Computed values

When lutetium nickel borocarbide (space group No. 139) is calculated with DFT (LDA), the magnetic moment per atom is 0.0 μB/atom.
We ran optB86b-vdW on orthoferrite YFeO$_{3}$ (remark: in its own antiferromagnetic order) and found that its magnetic moment per atom is 0.0 μB/atom.
We ran optB86b-vdW on dicalcium ferrite (space group No. 62) (remark: in its own antiferromagnetic order) and found that its magnetic moment per atom is 0.0 μB/atom.
Measurements on Zn2Zr (Fd-3m) find a saturation moment per atom of 0.0567 μB (low temperature). We ran B3LYP on MgCu2-type Zn$_{2}$Zr and found that its magnetic moment per atom is 0.3 μB/atom.
Experiment gives EuO (Fm-3m) a saturation moment per atom of 3.5 μB (cubic). We ran revPBE on europium(II) oxide (space group No. 225) and found that its magnetic moment per atom is 3.5 μB/atom.
We ran r2SCAN+rVV10 on TiOBr (space group Pmmn) (remark: in its own antiferromagnetic order) and found that its magnetic moment per atom is 0.0 μB/atom.
We ran r2SCAN+rVV10 on Mn$_{3}$O$_{8}$Ta$_{2}$ (space group No. 88) (remark: in its own antiferromagnetic order) and found that its magnetic moment per atom is 0.0 μB/atom.
We ran revTPSS on tantalum trichloride (space group No. 12) and found that its magnetic moment per atom is 0.0 μB/atom.
We ran revPBE+D3 on Heusler Pd2TiSn (space group Fm-3m) and found that its magnetic moment per atom is 0.0 μB/atom.
Experiment gives GdPt2 (Fd-3m) a net moment of 2.33 μB/atom (roughly, by magnetic measurements). When GdPt2 (space group Fd-3m) is calculated with BLYP (remark: in its own antiferromagnetic order), the magnetic moment per atom is 0.0 μB/atom.
We ran revTPSS on MnPd (space group No. 221) (remark: in its own antiferromagnetic order) and found that its magnetic moment per atom is 0.0 μB/atom.
We ran DFT (LDA) on chalcopyrite copper iron sulfide (remark: in its own antiferromagnetic order) and found that its magnetic moment per atom is 0.0 μB/atom.
In the lab, MnB2 (P6/mmm) shows a saturation moment per atom of 0.19 μB (per Mn atom, corrected for Mn3B4 impurity). We ran B3LYP on AlB2-type manganese diboride (space group No. 191) (remark: in its own antiferromagnetic order) and found that its magnetic moment per atom is 0.0 μB/atom.
As measured, Eu1 P2 Zn2 (P-3m1) has a saturation moment per atom of 1.4 μB (trigonal anti-La2O3 (CaAl2Si2) type, single crystal, in a saturating field, magnetisation versus field). We ran rev-vdW-DF2 on Eu1 P2 Zn2 (space group P$\bar{3}$m1) and found that its magnetic moment per atom is 1.4 μB/atom.
We ran HSEsol on GdPdBi (space group F-43m) (remark: in its own antiferromagnetic order) and found that its magnetic moment per atom is 0.0 μB/atom.
We ran DFT (r2SCAN) on Fe2GeO4 (space group Fd-3m) and found that its magnetic moment per atom is 1.1 μB/atom.